Calculated properties

SevenNet-l3i5 (machine-learned potential) run on w-boron nitride in No. 186, ε = +3% along [0001], all other strain components zero finished: E_strain = 12.78 meV atom⁻¹, uniaxial stress σ (positive in tension) = 22.21 GPa
GW (G0W0@PBE) run on zinc-blende BP in F-43m finished: computed direct band gap = 4.331 eV [measured: BP (F-43m): smallest direct gap = 4.25 eV (film, photo- and electroreflectance)]
PBE run on Sb2SeTe2, two-dimensional crystal, uniaxial Δa/a_0 = +3%, with a the shortest lattice vector finished: electron affinity = 4.61 eV
PBEsol run on SrCaHfZrO6 in No. 216, under an applied pressure of 6 GPa (remark: doubtful) finished: hole effective mass (harmonic mean over directions) = 1.206 m₀
r2SCAN run on WS3 (tungsten trisulfide) in No. 191 (remark: doubtful) finished: density of states within about 0.4 eV of the Fermi energy = 0.482 states/eV per atom
PBE run on SrMg2As2 in No. 164 finished: m_e* = 0.36 m₀
LDA run on Ir5Co3Al8 in No. 38 finished: atomic volume = 12.4 Å³/atom
AM05 run on SrAl2SnO6 in No. 155 (remark: doubtful: it includes the strain energy of another functional's geometry) finished: enthalpy of formation = -2.45 eV per atom
r2SCAN run on YLuSi2O7 in No. 5, -0.8% strain applied along the [001] axis finished: atomic volume = 12.8 Å³/atom
PBE+D3(BJ) run on AsNbO4 in No. 31 finished: first-shell O bond distance (max.) = 2.053 angstrom
MACE-MPA-0 (machine-learned potential) run on ZnGeO2 in No. 36 finished: atomic volume = 12.8 Å³/atom
PBEsol run on HfZrTi2O8 in No. 6, +1.5% strain applied along the [010] axis finished: computed energy band gap = 2.62 eV
LDA run on Ga4TeSeS2 in P3m1, +2% uniaxial strain along [1-100], other dimensions held finished: computed energy band gap = 0.00 eV
HSE06 run on GaAl2P2Sb in P3m1 finished: computed energy band gap = 0.72 eV
MACE-MPA-0 (machine-learned potential) run on MgSnZn2O4 in No. 8 finished: lowest q = 0 optical phonon frequency ν_opt (minus sign if imaginary) = 46.58 1/cm
PBEsol run on KSrNbSbO6 in No. 216 finished: enthalpy of formation = -2.27 eV per atom